First-principles data

AlBi₃Mo₄N₁₂ [No. 5]
functional: optB88-vdW
computed minimum direct band gap: 1.122 eV

KAuSe₂O₈ [No. 2], with the lattice vectors of KAuS₂O₈
functional: DFT (LDA)
me*: 2.40 m0

C16H8F6O6S2 [P-1], at 1 GPa
functional: HSE06+D3
computed minimum direct band gap: 2.642 eV

LaAlOSe₂ [No. 129]
functional: MACE-MPA-0 (machine-learned potential)
formation energy from the elements: -1.98 eV/atom

PbH₄ [No. 217]
functional: HSE06+D3
computed E_gap: 5.85 eV

UFeGa [No. 189]
functional: DFT-PBEsol
lattice parameter a: 6.433 Å
length of lattice vector c: 3.916 Å
ρ: 12.91 g cm⁻³
mean nearest-neighbour (NN) spacing: 2.568 Å
minimum first-shell distance around Fe: 2.479 Å
maximum first-shell bond length around iron: 2.743 Å
measured: a = 6.731 Å (Fe2P type)

HfTiP [P-62m], +0.5% uniaxial strain along [11-20]
functional: WC
N(E) within ~0.2 eV of EF: 0.914 states/eV per atom

ordered CdS₀.₂Se₀.₂Te₀.₆ [No. 160], under biaxial strain of +4.5% in the (0001) plane, other dimensions fixed
functional: Stillinger-Weber (force field)
energy relative to the unstrained structure: 41.44 meV per atom
average in-plane stress (tensile positive): 4.446 GPa

Ta3Sn [Pm-3n], +1% biaxial strain in the (110) plane
functional: DFT (r2SCAN)
mean atomic volume: 18.7 A^3/atom
measured: unstrained Ta3Sn (Pm-3n): volume 18.36 Å³/atom (diffraction)

Nb₅CN₄ [No. 166], at p = 20 GPa
functional: hybrid DFT (HSE06)
computed E_gap: 0.00 eV

Hg4SSe3 [P3m1]
functional: PET-OMat-S (machine-learned potential)
formation energy from the elements: -0.17 eV/atom

CeIrAl₄Ga₂ [No. 123]
functional: DFT-PBEsol
lowest optical phonon frequency at Γ (imaginary shown as negative): 77.20 cm-1